We ran HSE06, with the vacuum from r2SCAN+rVV10 on the Cr2BiLiO8 (112) surface (I-4, No. 82) and found that its HSE06-calculated ionization energy (IE) is 8.25 eV and its depth of the HSE06 conduction band edge below the vacuum level at the most stable surface is 5.42 eV.

We ran VASP (RPBE) on Os(0001), 25 °C, 1000 Pa (remark: counted from water less hydrogen) and found that its ΔE_O is 0.07 eV.

We ran PBE on Ga2Y (P6/mmm, No. 191) and found that its crystal density is 5.99 g/cm³, its cohesion energy is 3.81 eV/atom and its electronic density of states at the Fermi level N(EF) is 0.41 per eV per atom.

When a 2H-SiC drift region with a thickness of 20 µm and a doping level of 2 × 10¹⁵ cm⁻³ is calculated with VASP (mBJ), the BV is 2570 V and the threshold energy for hole-initiated impact ionization is 4.67 eV.

We ran r2SCAN+rVV10 on SrCu2GeSe4 (Ama2) and found that its E_f is -0.81 eV/atom.

We ran r2SCAN on the (001) surface of Ba3Au2Al2 (Immm) and found that its E_surf is 0.34 J m⁻².

We ran r2SCAN on the La2NaH2S2 (01-15) surface (R-3m, No. 166) and found that its E_surf is 0.49 J m⁻².

We ran r2SCAN on Sr8PN3I4 (R-3m, No. 166) and found that its net magnetic moment μ is 0.00 μB/atom.

When ThTe2I2 (C2/m, No. 12) is calculated with vdW-DF3-opt2, the net magnetic moment μ is 0.00 μB/atom.

When InAs with 10^16.6 magnesium dopant atoms per cubic centimetre, synthesized at 700 °C with the anion share set to 0.5 is calculated with VASP (PBEsol with hybrid band edges), the decimal logarithm of the hole number density per cubic centimetre is 14.20, the log10 of the solubility limit in cm⁻³ is 19.86 and the supersaturation of the dopant is -0.625 eV.

We ran PBE on CdPt3 (Pmma, No. 51) and found that its mean atomic volume is 16.4 Å3/atom.

We ran r2SCAN on La3WO6(BO3) (P63) and found that its mean atomic volume is 13.6 Å3/atom. In the lab, it shows a volume of 13.25 Å³/atom (diffraction).

When K2ZnGeS4 (I-4) is calculated with r2SCAN+rVV10, the mean atomic volume is 24.5 Å3/atom.

We ran VASP (PBEsol) on GaSb with 10^17.5 zinc dopant atoms per cubic centimetre, synthesized at 425 °C with the anion share set to 0.7 (remark: an upper limit) and found that its log₁₀(compensating charge density/cm⁻³) is 12.

We ran r2SCAN on LiOH (lithium hydroxide) (P4/nmm, No. 129) and found that its E_f is -1.63 eV/atom. In the lab, it shows a formation enthalpy of -484.9 kJ/mol (tetragonal, 298 K).

We ran r2SCAN on NiThSi3 (I4mm, No. 107) and found that its mean atomic volume is 16.4 Å3/atom.

We ran HSE06 on TlNa3I4 (I4/mmm, No. 139) and found that its calculated Eg^dir is 2.88 eV.

We ran HSE06+D3 on AlScAs2 (P3m1, No. 156) and found that its calculated energy gap is 0.91 eV.

We ran r2SCAN on Na2HfO3 (sodium hafnate) (C2/m, No. 12) and found that its crystal density is 6.17 g/cm³, its energy above the convex hull of competing phases is -100 meV atom⁻¹ and its cohesion energy is 5.69 eV/atom.

We ran r2SCAN on the BiPd2Li (311) surface (Fm-3m, No. 225) (remark: perhaps lowered by a distortion) and found that its E_surf is 0.79 J m⁻².

When LuOF (F-43m) is calculated with HSE06, the calculated energy gap is 7.14 eV.

We ran r2SCAN on the D019 Ni3Zr (0001) surface (no spin) and found that its E_vac − EF is 4.60 eV.

When Ba2AgGe2 (Cmcm) is calculated with PBE, the crystal density is 5.65 g/cm³, the energy above the convex hull of competing phases is 25 meV atom⁻¹, the cohesion energy is 3.25 eV/atom and the electronic density of states at the Fermi level N(EF) is 0.44 per eV per atom.

When RuLa2 (Fm-3m, No. 225) is calculated with PBE, the net magnetic moment μ is 0.00 μB/atom.